formula  space group  system  method  result  measured
Ta2O5 (tantalum oxide)  P-1, triclinic  on the lattice of V2O5  GW (G₀W₀@HSE06)  calculated smallest direct gap 5.595 eV  unstrained Ta2O5 (Amm2): band gap = 4.0 eV (powder, diffuse reflectance)
orthorhombic AgCNS  Pnnm, orthorhombic  -  GW (G₀W₀@r²SCAN)  calculated smallest direct gap 3.914 eV  -
Zn2InPN4  I-4, tetragonal  -  RS-DDH  calculated smallest direct gap 3.308 eV  -
Ge2SnSSe5  Cm, monoclinic  on the lattice of Hf2SnSSe5  HSE06+D3(BJ)  calculated smallest direct gap 1.176 eV  -
rock-salt ZnO  -  -1.5% uniaxial strain along [111]  HSEsol  calculated smallest direct gap 3.813 eV  unstrained ZnO (wurtzite, P63mc): band gap = 3.4 eV (300 K)
high quartz (SiO2)  -  +2.4% uniaxial strain along [0001]  evGW@r²SCAN  calculated smallest direct gap 9.839 eV  unstrained SiO2 (P42/mnm): optical gap = 8.75 eV (single crystal, 290 K, optical absorption threshold)
BaGa2B2O7  Cmcm  -  r²SCAN+rVV10  calculated smallest direct gap 4.764 eV  -
Zn8S5Se2Te  P3m1, trigonal  +1.5% biaxial strain in the (0001) plane  PBE0  calculated smallest direct gap 1.922 eV; median energy of the optical transitions 7.383 eV  -
Al2SnS (aluminum tin sulfide)  I-42d, tetragonal  -  DD-r²SCANH  calculated smallest direct gap 1.949 eV  -
Ba3SrNb2O9 (barium strontium niobium oxide)  P63/mmc, hexagonal  +3% biaxial strain in the (0001) plane, other dimensions held  r²SCAN  calculated smallest direct gap 3.807 eV  -
AlGaN2  P3m1  -1.2% uniaxial strain along [11-20]  SCAN0  calculated smallest direct gap 4.753 eV  -
Ca2BiSbO6  R-3, rhombohedral  -  r²SCAN  calculated smallest direct gap 3.467 eV  -